Simulation summary

According to PET-OMat-S (machine-learned potential), Lu3TeS2 [P-3m1] has a bulk modulus B of 85 GPa.
According to MACE-MPA-0 (machine-learned potential), Na2TaBiO6 [R3] (+1.6% biaxial strain in the (10-10) plane) (remark: doubtful) has a strain energy of 4.551 meV per atom and a mean in-plane stress σ_∥ (positive = tensile) of 3.410 GPa.
According to r²SCAN+SOC, Ta3N [P-6m2, #187] has a calculated electronic band gap of 0.00 eV.
According to r²SCAN+D3(BJ), YRhCuZn [F-43m, #216] (in the unit cell of YRhPdZn) has a calculated electronic band gap of 0.00 eV.
According to hybrid DFT (HSE06), Mo8FeW [P-1, #2] (remark: not the ground state) has a volume per atom of 15.2 A^3/atom.
At the MACE-MPA-0 (machine-learned potential) level, ordered Hg0.25Zn0.75O [P-4m2, #115] shows a frequency of the lowest Γ-point optical mode (negative values denote imaginary frequencies) of 28.60 cm⁻¹.
According to LAK, BaTeSe2 [P4mm, #99] (+1% (001) biaxial strain) (remark: doubtful: the k-points may have missed a band edge, or a crossing of bands) has a density of states within about 0.2 eV of the Fermi energy of 0.030 states/eV per atom.
At the DFT (PBEsol) level, BaYS2F [P4/mmm, #123] shows a Debye temperature (elastic) of 339.8 K.
At the vdW-DF2 level, Cd3Hg2Zn2S7 [R3m, #160] shows a calculated minimum direct energy gap of 0.322 eV.
According to DSH, Na3InP2 [Ibam, #72] (-3% (001) biaxial strain) has a calculated minimum direct energy gap of 1.856 eV. Experiment gives unstrained Na3InP2 (P21/c) a band gap of 1.37 eV (powder, UV-Vis reflectance).
According to DFT (r2SCAN), BaLa [P-3m1] has a density of states within about 0.2 eV of the Fermi energy of 1.534 states/eV per atom, a polarization-averaged intraband plasma energy of 2.585 eV, an unscreened plasma energy in the basal plane of 2.591 eV, a Drude plasma energy ħω_p along the c axis of 2.572 eV, a mean ρ_0 × λ over crystal directions of 22.69 10⁻¹⁶ Ω m² and a ρλ figure of merit for basal-plane transport of 22.78 10⁻¹⁶ Ω m².
According to MS-PBEl, VIr2Ga [Fm-3m, #225] has a calculated electronic band gap of 0.00 eV.
According to DFT (r2SCAN), Mg2PdO4 [Cmmm, #65] has a total (electronic + ionic) dielectric constant of 8.8.
According to DFT-LDA, K2TeBr4I2 [I4/mmm, #139] (remark: doubtful: it includes the strain energy of another functional's geometry) has a formation energy of -1.19 eV atom⁻¹.
At the PET-MAD-S 1.6+D3(BJ) (machine-learned potential) level, InScN2 [I-42d] shows a frequency of the lowest Γ-point optical mode (negative values denote imaginary frequencies) of 139.0 cm⁻¹.
According to DFT (r2SCAN), Rb3WO3F3 [R3] has a frequency of the lowest Γ-point optical mode (negative values denote imaginary frequencies) of 53.63 cm⁻¹.
According to DFT (r2SCAN), Ti4Zn3 [P6/mmm, #191] (remark: doubtful) has a phonon-induced electrical resistivity parallel to the basal plane at room temperature of 61.08 uOhm cm, a phonon contribution to the c-axis resistivity at room temperature of 70.09 uOhm cm, a λ_ep of 0.926 and a mean free path l_e of conduction electrons at room temperature of 1.724 nm.
According to r²SCAN+rVV10, TaNiGe [P63mc] has a volume per atom of 14.2 A^3/atom.
At the DFT (PBEsol) level, ordered TaPTe0.5Se0.5 [C2, #5] (remark: doubtful: it relaxed to a cell whose proportions differ from the given one's by over 8%) shows a volume per atom of 18.1 A^3/atom.
At the optB88-vdW level, HfTiHg [P4/nmm, #129] shows a formation energy of 0.00 eV atom⁻¹.
According to vdW-DF2, Li4SrN2 [I4_1/amd, #141] has a directionally averaged hole effective mass (harmonic mean) of 3.531 m0.
According to TPSS, OsSb4 [C222_1, #20] has a formation energy of 0.08 eV atom⁻¹.
According to r²SCAN+rVV10, CoAl2 [Fm-3m, #225] (in the unit cell of PtAl2) has a net magnetic moment μ of 0.00 μB/atom.
At the DFT-LDA level, chalcopyrite CdGeAs2 [I-42d] (at 2 GPa) (remark: without LO-TO splitting) shows a maximum zone-center phonon frequency (no LO-TO splitting) of 275 cm⁻¹. In experiments on CdGeAs2 (I-42d) at ambient pressure, the highest zone-centre phonon is 273.7 cm⁻¹ (room-temperature micro-Raman).